r2SCAN-L run on Heusler Ru2MnSb finished: calculated band-gap energy = 0.00 eV
M05-2X run on RhNiTlCl6 [P-31m, no. 162] finished: calculated band-gap energy = 3.75 eV
HSEsol+SOC run on RbLiPtF6 [P-31m] finished: calculated band-gap energy = 0.15 eV
r2SCAN+SOC run on FeO [P6_3mc, no. 186], on the lattice of CoO finished: calculated band-gap energy = 0.00 eV
r2SCAN0 run on Zn4BeMgS6 [Cm, no. 8] finished: calculated band-gap energy = 4.89 eV
HSE run on double perovskite TaYSr2O6, at 8 GPa finished: calculated band-gap energy = 5.56 eV [lab value: TaYSr2O6 (P21/c) at ambient pressure: band gap 4.7 eV (powder, diffuse reflectance)]
GGA-PBEsol run on Mn2Co3Fe3 [Fmmm, no. 69] (remark: doubtful) finished: calculated band-gap energy = 0.00 eV
GW (G0W0@PBEsol) run on ordered MgS0.125Se0.875 [P3m1, no. 156], -1.5% biaxial strain in the (0001) plane finished: calculated band-gap energy = 4.06 eV
r2SCAN+rVV10 run on HfTiNi [Pnma] finished: calculated band-gap energy = 0.00 eV
DSH run on NaCuCdS2 [P3m1] finished: calculated band-gap energy = 1.89 eV
r2SCAN+D3(BJ) run on C52H32N6 [P-1, no. 2], at 1 GPa (remark: doubtful: the cell isn't fully relaxed) finished: calculated band-gap energy = 1.53 eV
HISS run on Al4NiCo2Ir [R-3m, no. 166] finished: calculated band-gap energy = 0.00 eV
PBEsol0 run on BeP2 [P2_1/c, no. 14], at 10 GPa finished: calculated band-gap energy = 2.24 eV
CAM-B3LYP run on γ-InSe [R3m] finished: calculated band-gap energy = 3.33 eV [lab value: band gap 1.25 eV (γ, single crystal, 298 K, PL peak energy, exfoliated multilayer flake about 20 nm thick, photoluminescence)]
r²SCAN run on Fe4IrNiGe2 [P-4m2] (remark: doubtful: it relaxed to a cell whose proportions differ from the given one's by over 8%) finished: calculated band-gap energy = 0.00 eV
HSE06+D3(BJ) run on C2H6Cu [P2_1/c, no. 14] finished: calculated band-gap energy = 0.00 eV
MS0 run on ordered LaAs0.8Sb0.2 [R-3m, no. 166] finished: calculated band-gap energy = 0.00 eV
r²SCAN run on GaZn2La4 [R-3m, no. 166] finished: calculated band-gap energy = 0.00 eV
WC run on H4CrO2Cl2 [C2/m, no. 12], spins up-up-down finished: calculated band-gap energy = 0.90 eV
B3PW91 run on CoCuS2 [P6_3/mmc, no. 194] finished: calculated band-gap energy = 1.55 eV
HSE06+D3(BJ) run on ReV2S4Se2 [P3m1, no. 156], on the lattice of Ta2ReS4Se2 finished: calculated band-gap energy = 0.00 eV
HSE run on ULa6O12 [R-3, no. 148], +1.5% biaxial strain in the (0001) plane, other dimensions held finished: calculated band-gap energy = 3.75 eV
r2SCAN+rVV10 run on PdS6Br2 [P-1, no. 2], +1% uniaxial strain along [001], other dimensions held finished: calculated band-gap energy = 1.21 eV
HISS run on AuNa2K3O2Te [P-4m2, no. 115] finished: calculated band-gap energy = 2.91 eV